First-principles data

| Crystal | Symmetry | System | Functional | Remark | Atomic volume [Å^3/atom] | experimental value |
|---|---|---|---|---|---|---|
| infinite-layer LaNiO2 | - | -3% biaxial strain in the (100) plane | r2SCAN | doubtful | 12.6 | - |
| L12 TiCo3 | - | -1.2% biaxial strain in the (110) plane | MEAM (force field) | - | 11.5 | unstrained TiCo3 (Pm-3m): volume 11.80 Å³/atom (diffraction) |
| MgLu2Zn | Fm-3m | - | HSE06 | - | 23.7 | - |
| LaFCl2 | P6_3/mmc | - | PBEsol+D3 | - | 22.6 | - |
| GaBiS2 | P2/c | - | MS-B86bl | - | 22.9 | - |
| MgZn4Se4Te | Imm2 | - | r2SCAN | - | 24.6 | - |
| In2GaAlN4 | P-42m | - | PBEsol | - | 13.0 | - |
| YScCuNi | F-43m | - | PBEsol | - | 17.6 | - |
| In3WTe2 | I4/mmm | - | PBEsol | - | 27.2 | - |
| MgCd2STe2 | C2 | - | PET-OMAD-S (machine-learned potential) | - | 27.0 | - |
| ZrTi2InB | P4/mmm | - | PET-OMat-S (machine-learned potential) | - | 17.7 | - |
| Sc3Sb2S | P-3m1 | - | MACE-MPA-0 (machine-learned potential) | - | 22.8 | - |
| Nb2Mn3Si | R-3m | - | PBEsol | - | 13.0 | - |
| SrMg2N2 | P-3m1 | +0.75% uniaxial strain along [1-100] | r2SCAN | - | 14.4 | - |
| AgAlS2 | P-4m2 | at 1 GPa | BEEF-vdW | - | 21.6 | AgAlS2 (P3m1) at ambient pressure: volume 18.14 Å³/atom (diffraction) |
| TiAgZnAl | Pmmm | - | MS2 | - | 15.6 | - |
| TiNbGaAl | Pmmm | - | rMS-RPBEl | - | 16.2 | - |
| AuInTe2 | I-42d | - | PBEsol+D3(BJ) | - | 31.5 | - |
| CdHgSTe | Pmm2 | - | PET-OMAD-S (machine-learned potential) | - | 29.5 | - |
| wurtzite CdS | P63mc | - | optB86b-vdW | - | 25.4 | volume 25.12 Å³/atom (diffraction) |
| Ba4Zn | I4/m | - | PBEsol | - | 46.2 | - |
| HfTiN2Br2 | P2/m | - | MACE-MPA-0+D3(BJ) (machine-learned potential) | - | 17.8 | - |
| Mo4Ir3Pt | Fmm2 | - | PBEsol | - | 14.6 | - |
| LaMnSbO6 | P312 | -1% biaxial strain in the (10-10) plane | PBEsol | - | 12.9 | - |
| TmBi2O4Br | P4/mmm | -1.5% biaxial strain in the (001) plane | PBEsol+U | - | 16.6 | unstrained TmBi2O4Br (P4/mmm): volume 16.95 Å³/atom (diffraction) |
| SrIrGe2 | R-3m | - | PBEsol | - | 20.6 | - |
| SiO2 | C2221 | - | r2SCAN | - | 14.9 | volume 15.08 Å³/atom (diffraction) |
| RbNa2H3 | Immm | +0.75% uniaxial strain along [001] | r²SCAN0 | - | 18.3 | - |
| Fe2RuZn3 | P4/mmm | - | r2SCAN | - | 13.0 | - |
| LaNiGa5 | P4/mmm | - | PBEsol | - | 18.2 | - |
| Sr2NiAuP2 | P-6m2 | - | WC | - | 21.3 | - |
| Sc3TaO7 | C222_1 | - | r2SCAN | - | 11.6 | - |